Simulation summary

| Formula | Space group | Method | Remark | Result | experimental value |
|---|---|---|---|---|---|
| sodium tetrahydrogallate (NaGaH4) | Cmcm | r²SCAN | - | E_f -0.1 eV/atom | - |
| CuMnTe2 | I-42d | r2SCAN+rVV10 | - | E_f -0.3 eV/atom | - |
| La2ScMoO6 | P21/c | r²SCAN | - | cell volume per atom 13 A^3/atom | - |
| Mg2Cu2ZnSi | Ama2 | r²SCAN | - | E_f -0.2 eV/atom | - |
| LiNbO3-type magnesium metatitanate | R3c | r2SCANh | - | cell volume per atom 10 A^3/atom | MgTiO3 (R-3): volume = 10.25 Å³/atom (diffraction) |
| CsNiICl2 | P4/mmm | r2SCAN+U+rVV10 | - | theoretical density 4.66 g/cm3 | - |
| Ba6Dy3GaO12 | P2/c | HSE06 | 4f levels left out | calculated energy band gap 4.7 eV | - |
| PtTe2 | Pbca | r2SCAN+rVV10 | - | calculated monolayer E_g,dir − E_g 0.03 eV; isolated-layer ionization energy IE (work function if metallic) 5.40 eV; vacuum level difference across the freestanding monolayer 0.00 eV; calculated ΔE_g (free-standing 1L − bulk) 1.01 eV; net sheet magnetisation of a free-standing layer 0 μB per nm² | - |
| Zr6CI12 | R-3 | r2SCAN+rVV10 | - | E_f -1.1 eV/atom | - |
| SiAsH | R-3 | r²SCAN | - | calculated E_g^dir 2.65 eV | - |
| GdPtSi | P63/mmc | PBE | - | calculated energy band gap 0.0 eV | - |
| Li2FeN2 | Ibam | r2SCAN+rVV10 | - | cell volume per atom 10 A^3/atom | - |
| Hg2OBr | C2/c | r2SCAN+rVV10 | - | cell volume per atom 21 A^3/atom | - |
| Sc3Ir2 | R-3 | r²SCAN | - | theoretical density 8.89 g/cm3; signed distance to the hull of all other phases (positive above) 76 meV/atom; E_coh 6.15 eV/atom; DOS at E_F 0.50 per eV per atom | - |
| Sc2Ni3Si6 | Cmmm | PBE | - | magnetization M 0.0 μB per atom | - |
| KLaHf2S6 | Cm | r²SCAN | - | calculated energy band gap 2.5 eV | - |
| Mn6Ir2N | P4/mmm | r²SCAN | - | E_f -0.4 eV/atom | - |
| Y7Mg3H8 | P4/mmm | r²SCAN | - | theoretical density 3.81 g/cm3; signed distance to the hull of all other phases (positive above) 3 meV/atom; E_coh 3.49 eV/atom; DOS at E_F 0.39 per eV per atom | - |
| Tl4Ca3Mn2S7 | P-3m1 | r²SCAN | - | E_f -1.3 eV/atom | - |
| EuMgAsF | P4/nmm | r²SCAN | - | cell volume per atom 20 A^3/atom | - |
| CmBO3 | P21/m | HSE06 | - | calculated E_g^dir 5.90 eV | - |
| CrF4 | Cc | r2SCAN+U | - | cell volume per atom 18 A^3/atom | CrF4 (C2/c): volume = 12.42 Å³/atom (diffraction) |
| CeBC3 | Pbam | PBE | - | maximum local magnetic moment 0.45 Bohr magnetons; magnetization 0.12 T; modulus of the electron spin polarization P(E_F) 58 %; E(lowest non-FM order) − E(FM) 2 meV per magnetic atom | - |
| Ag2CO3 | Cmcm | optB86b-vdW | - | magnetization M 0.0 μB per atom | - |
| TaRhPt | Imm2 | r²SCAN | - | cell volume per atom 15 A^3/atom | - |
| Sr2Ni2O5 | Pbam | r2SCAN+U | - | magnetization M 0.2 μB per atom | - |
| lanthanum cobalt oxide (LaCoO3) | Pnma | r2SCAN+U | - | maximum local magnetic moment 2.90 Bohr magnetons; magnetization 0.00 T; E(lowest non-FM order) − E(FM) -15.4 meV per magnetic atom | LaCoO3 (phase not stated): saturation moment per atom = 0.14 μB (film, 10 K, epitaxially strained on LSAT(111)) |
| Ce3Th2O10 | R-3m | r²SCAN | - | theoretical density 8.31 g/cm3; signed distance to the hull of all other phases (positive above) 8 meV/atom; E_coh 7.38 eV/atom | - |
| Ce3Y4O12 | P1 | r²SCAN | - | cell volume per atom 14 A^3/atom | - |
| Ce2Al9C8 | R3m | r²SCAN | - | theoretical density 4.33 g/cm3; signed distance to the hull of all other phases (positive above) 16 meV/atom; E_coh 5.63 eV/atom; DOS at E_F 0.14 per eV per atom | - |
| Cr3W2O15 | C2 | r²SCAN | - | theoretical density 4.93 g/cm3; E_coh 5.32 eV/atom | - |
| Ba3VO3(BO3) | P21 | r²SCAN | - | cell volume per atom 16 A^3/atom | - |